HISS gives the (100) facet of KHSe3 (P-1) (film 18.9 angstroms in thickness) a computed smallest direct gap of 2.249 eV. MS0 gives a (110) slab of Ba2AuSb (around 12 Å in thickness, indices relative to the ordered structure's axes, outermost Sb exchanged for Bi) a computed smallest direct gap of 0.619 eV. DFT-r2SCAN gives the (010) surface of Ba2ZnSn (P21/m) (14.4 Å film) (remark: doubtful: the gap is so narrow that the bands may be crossed or inverted) a computed smallest direct gap of 0.035 eV. vdW-DF2 predicts that the (100) facet of In2GaAlTe4 (C2) (film 17.6 angstroms in thickness) has a computed smallest direct gap of 0.991 eV. DFT-r2SCAN gives the (10-11) facet of Na3Bi (P-3c1) (film 10.3 angstroms in thickness) a computed smallest direct gap of 0.309 eV. Measurements on Na3Bi (6-layer polytype, P63/mmc) find a band gap of 0.07 eV (film, 4 layers, 4.5 K, scanning tunnelling spectroscopy). HSE06+D3 gives a 2D sheet of In2TeS (R3m) (2 monolayers) a computed smallest direct gap of 1.258 eV. rVV10 gives a 2D sheet of ScInTe3 (Cmc21) (2 monolayers) a computed smallest direct gap of 0.555 eV. HSEsol gives the (100) facet of GeSc2Te4 (I-4m2) (film 11.6 angstroms in thickness) a computed smallest direct gap of 1.347 eV. HISS predicts that RuFeP4 (P2/m) has a computed smallest direct gap of 2.420 eV and a hole mass (harmonic mean over directions) of 0.304 m_e. HSE12s predicts that the (001) facet of Al2O3 (P21/c) (film 10.1 angstroms in thickness) has a computed smallest direct gap of 4.882 eV. As measured, bulk Al2O3 (α (sapphire), R-3c) has a band gap of 8.8 eV. DFT-HSE06 gives the (100) surface of SnSe (I4/m) (11.4 Å film) a computed smallest direct gap of 2.038 eV. As measured, bulk SnSe (orthorhombic (GeS-type, Pnma)) has a smallest direct gap of 1.07 eV (single crystal, 20 K, photoreflectance). HISS+SOC predicts that the (010) facet of Pb4SnS4Se (Imm2) (film 5.9 angstroms in thickness) has a computed smallest direct gap of 1.827 eV.